hybrid DFT (HSE06) gives the (10-11) surface of Hf10Ga6N in P-31m (8.7 Å film) a computed E$_{gap}$ of 0.00 eV.
HSE03 gives the (110) tetragonal Y$_4$Au$_5$In surface in P4/mmm, #123 (5.0 Å slab) a WF of 3.41 eV.
optB88-vdW predicts that a neutral Sc-on-Lu antisite in YLuSc2O6 in R3 (40-atom cell, from the pure elements) (remark: doubtful: it includes the strain energy of another functional's geometry) has a formation energy E$_f$ of 0.08 eV.
DFT (r2SCAN) gives an indium atom occupying a lead lattice site in a sheet of CaPb$_2$O$_2$Cl$_2$ (1 of 10 replaced) a net magnetic moment of the simulation cell (spin only) of 1 μ_B and a maximum atom-resolved spin moment of 0.158 μ_B.
TM predicts that the (11$\bar{2}$0) trigonal Pt$_2$PdTe$_6$ surface in P$\bar{3}$1m, #162 (10.5 Å slab) has a mean density of states in a window of roughly ±0.2 eV centred on E$_F$ of 0.495 states/eV per atom.
DFT-PBEsol predicts that a silicon atom occupying an aluminum lattice site in orthorhombic RuNiGaAl in Pmmm, #47 (1 of 8 replaced) has a substitutional energy of 0.38 eV.
DFT (LDA) gives the (100) monoclinic InAl$_5$As$_6$ surface in C2, #5 (18.3 Å slab) an EA of 4.31 eV.
DFT-PBEsol predicts that trigonal HfCo$_2$P$_2$ in P$\bar{3}$m1, #164 has a volume of 13.5 Å³/atom.
DFT (r2SCAN) predicts that cubic Ta$_3$Nb$_4$Mo in Im$\bar{3}$m, #229 has a mean density of states in a window of roughly ±0.4 eV centred on E$_F$ of 1.229 states/eV per atom and an energy of mixing ΔE$_{mix}$ (reference states: Ta$_3$Mo$_5$ and Ta$_3$Nb$_5$, both in space group Im$\bar{3}$m) of 15.84 meV per atom.
In the lab, Mg2Ge (Fm-3m) shows a band gap of 0.57 eV. revTPSS predicts that antifluorite Mg2Ge in Fm-3m (remark: doubtful: the gap is so narrow that the bands may be crossed or inverted) has a computed E$_{gap}$ of 0.04 eV.
Measurements on Fe3Ga (Fm-3m) find an ordered moment of 2.5 μB (for Fe). hybrid DFT (HSE06) predicts that D03 Fe$_3$Ga has a maximum atom-resolved spin moment of 3.211 μ_B.
DFT-PBEsol predicts that a cobalt atom occupying a ruthenium lattice site (next to 4 Mo, 4 Ni and 4 Ru) in orthorhombic MoRu$_4$Ni$_3$ in Pmm2, #25 (1 of 16 replaced) has a mean density of states in a window of roughly ±0.4 eV centred on E$_F$ of 1.210 states/eV per atom.
hybrid DFT (HSE06) gives a (001) film of Ag$_4$SnSe$_5$ (around 8 Å in thickness) a mean density of states in a window of roughly ±0.2 eV centred on E$_F$ of 0.429 states/eV per atom.
DFT-PBEsol predicts that the (11$\bar{2}$0) trigonal ZnNbF$_6$ surface in P312, #149 (7.5 Å slab) has a WF of 4.92 eV.
DFT-PBEsol predicts that monoclinic Hf$_3$CoSi$_3$ in C2/m, #12 has a bulk modulus B$_0$ of 174 GPa.
evGW@r2SCAN gives triclinic Cd$_5$Zn$_2$STe$_6$ in P1, #1 a computed largest spacing between adjacent energy levels near the Fermi level of 1.677 eV and a computed E$_{gap}$ (HOMO-LUMO) of 1.677 eV.
DFT (r2SCAN) gives the (100) surface of CaRhP in I41md (8.2 Å film) a mean density of states in a window of roughly ±0.2 eV centred on E$_F$ of 0.482 states/eV per atom.
DFT-PBEsol predicts that a neutral Ir vacancy (next to 6 La and 3 Sb) in LaIrSb in P31m (27-atom cell, from the pure elements) has a formation energy E$_f$ of 0.46 eV.
DFT (LDA) gives a phosphorus atom occupying a selenium lattice site (site 7 of 9) in triclinic Hf$_5$SSe$_9$ in P1, #1 (1 of 18 replaced) a computed largest spacing between adjacent energy levels near the Fermi level of 0.275 eV and a computed E$_{gap}$ (HOMO-LUMO) of 0.000 eV.
DFT-PBEsol predicts that CuAl2-type iron digermanide has a magnetic moment of 0.35 μB per atom.
SevenNet-l3i5 (machine-learned potential) predicts that orthorhombic CaCoGa$_4$ in Pmma, #51 (remark: without LO-TO splitting) has a highest-frequency Γ mode without LO–TO splitting of 300 cm^-1.
vdW-DF2 predicts that I incorporated on the Te sublattice (ITe) (3-fold site) in FeRuTe4 in P2/m, monoclinic (1 in 16) has a net magnetic moment of the simulation cell (spin only) of 0.998 μ_B and a maximum atom-resolved spin moment of 0.363 μ_B.
DFT-PBEsol gives a (11-20) film of BaLaPd$_2$Ga$_2$ (around 9 Å in thickness) a mean density of states in a window of roughly ±0.2 eV centred on E$_F$ of 0.741 states/eV per atom.
DFT (r2SCAN) gives Ca4AsP7 in Cm a ΔH$_f$ of -0.86 eV/atom.
hybrid DFT (HSE06) predicts that the (110) surface of PdAgZn2 in Fm-3m (6.5 Å film) has a computed E$_{gap}$ of 0.00 eV.
r2SCAN+D4 gives the (001) triclinic potassium hydrogen selenite surface in P$\bar{1}$, #2 (11.7 Å slab) a computed minimum vertical band gap of 5.068 eV.
r2SCAN+SOC gives the (100) surface of NbPd7 in I4/mmm (5.9 Å film) a mean density of states in a window of roughly ±0.2 eV centred on E$_F$ of 0.834 states/eV per atom.
HSE06+D3(BJ) predicts that a sheet of monoclinic WMo$_4$S$_4$Se$_6$ in Cm, #8 (1L) has a computed E$_{gap}$ of 2.09 eV.
DFT (r2SCAN) gives a fluorine atom occupying an oxygen lattice site (next to 1 Ir and 5 Li) in tetragonal Li$_4$IrO$_5$ in I4/m, #87 (6.67% F doping) an a of 6.620 Å, a c lattice constant of 3.915 Å, a mean dopant–neighbour distance over the 6 closest atoms of 2.114 Å and a ΔV/V (per-atom volumes) of 0.901 %.
hybrid DFT (HSE06) gives Ga substituting for Pt in Pt2Pd in I4/mmm (1 in 18) a mean density of states in a window of roughly ±0.4 eV centred on E$_F$ of 0.998 states/eV per atom.
PET-MAD-S 1.6 (machine-learned potential) gives the (311) face-centered cubic iridium surface (10.4 Å slab) a surface energy of 2.94 J m⁻².
DFT-PBEsol gives tetragonal ScTiTaO$_6$ in P4$_2$nm, #102 an elastic constant C$_{13}$ of 146.9 GPa, an elastic constant C$_{33}$ of 462.7 GPa, an elastic constant C$_{44}$ of 95.26 GPa, a VRH Poisson's ratio of 0.299, a longitudinal wave speed c$_L$ in a polycrystal of 7.616 km s⁻¹ and a speed of sound (shear waves, polycrystal) of 4.077 km s⁻¹.